Simulation summary

According to vdW-DF-cx, a (111) slab of Au (≈12-Å-thick layer) has an electronic density of states near the Fermi level (within about 0.2 eV) of 0.301 states/eV per atom.
At the MACE-MPA-0 (machine-learned potential) level, FeB-type HfSi (#62) shows a formation enthalpy of -0.83 eV atom⁻¹. When HfSi (Pnma) is measured, the formation enthalpy is -142 kJ/mol (298 K).
According to PBE, GaAl2AsSb2 (11-20) (#156) (slab thickness = 4.3 Å) has a conduction band minimum below the vacuum level of 3.66 eV.
At the PBEsol level, Al2In3P3Sb2 (#8) (remark: doubtful) shows a directionally averaged hole effective mass (harmonic mean) of 0.282 m_0.
At the r2SCAN level, a neutral Ir antisite on the Cu site (Ir_Cu) (site 1 of 2) in IrRhCu6 (#187) (24-atom simulation cell) shows a mean outward relaxation of the nearest neighbours around the defect of 0.021 Å and a max. displacement of host atoms of 0.050 Å.
According to revPBE, Ga2AlAsSb2 (P3m1) has a theoretical Eg of 0.00 eV.
At the HSE06 level, MnTiO3-II (remark: not the ground state) shows a net magnetic moment μ of 1.00 μ_B/atom.
At the PBE+D3(BJ) level, a sheet of VSe2 (P-3m1) (2 layers) (remark: not the ground state; doubtful) shows a net magnetic moment μ of 0.14 μ_B/atom.
According to PBE, a neutral monovacancy (V_Si) in diamond cubic Si (#227) (32-atom simulation cell) (remark: doubtful: the moment doesn't fit the electron count, so bands are partly filled on this k-mesh) has a total magnetic moment per cell of 0.650 Bohr magnetons and a largest local spin magnetic moment μ_spin of 0.038 Bohr magnetons.
According to PBE, a Si substitutional on N (Si_N) (site 1 of 6) in ordered Ga0.5Al0.5N (#156) (x_Si = 5.56%) has a lattice parameter a of 3.206 Å, a c of 15.76 Å, a doped-site bond distance d_avg, averaged over the 4 nearest neighbours of 2.273 Å and a lattice volume change on a per-atom basis of 4.460 %.
According to PBE, a Zn substitutional on Cd (Zn_Cd) (site 3 of 3) in ordered Cd0.6Hg0.4Te (#8) (1 of 9 replaced) (remark: doubtful) has an energy of substitution of 0.06 eV.
According to r2SCAN, dhcp Al (0001) (slab thickness = 16.2 Å) has a surface energy σ of 0.95 J m⁻². As measured, Al (Fm-3m) has a mean surface energy of 0.98 J/m² (solid-vapor surface).
At the HSEsol level, AlB2P3 (11-20) (#156) (slab thickness = 3.4 Å) shows a theoretical Eg of 2.26 eV.
At the vdW-DF2 level, the (100) surface of matlockite-type SrFCl (P4/nmm) (6.2 Å film) (remark: doubtful: it includes the strain energy of another functional's geometry) shows a surface energy σ of 0.71 J m⁻².
According to PBEsol, a neutral N vacancy (V_N) in rock-salt InN (#225) (in the indium-rich limit, using a cell of 32 atoms) has an energy of formation of 1.68 eV.
According to HSE06, zinc-blende CdTe (110) (#216) (slab thickness = 9.3 Å) has an ionization potential of 5.75 eV. Measurements on the (110) surface of CdTe (F-43m) find an ionisation energy of 5.78 eV ((110) face).
According to PBEsol, ScCoSi (#62) has an electronic density of states near the Fermi level (within about 0.4 eV) of 0.538 states/eV per atom.
According to vdW-DF, MnNi4 (#139) (remark: doubtful: it includes the strain energy of another functional's geometry) has a formation enthalpy of 0.11 eV atom⁻¹.
At the PBEsol level, a Hg substitutional on Al (Hg_Al) (site 3 of 3) in In2GaAl3N6 (#8) (x_Hg = 16.7%) shows a theoretical largest energy gap near the Fermi level of 0.893 eV and a theoretical occupied-unoccupied gap of 0.000 eV.
At the LDA level, a Sn substitutional on Ga (Sn_Ga) (site 3 of 3) in ordered Ga0.5Al0.5As (#156) (1 of 9 replaced) shows a theoretical occupied-unoccupied gap of 0.000 eV.
According to PBE+D3, LaCuSb2 (100) (#129) (slab thickness = 6.5 Å) (remark: doubtful: it includes the strain energy of another functional's geometry) has a surface energy σ of 1.13 J m⁻².
At the PBE level, the (10-10) surface of Ti2AlC MAX phase (P63/mmc) (13.3 Å film) shows a WF of 3.70 eV.
According to LDA, a two-dimensional crystal of ordered MoS1.5Se0.5 (#6) (2-layer stack) has a theoretical Eg (direct) of 1.209 eV.
According to PBEsol, a Hf substitutional on Zr (Hf_Zr) (3-fold site) in ZrWN2 (#143) (1 of 9 replaced) (remark: doubtful) has an energy of substitution of 0.03 eV.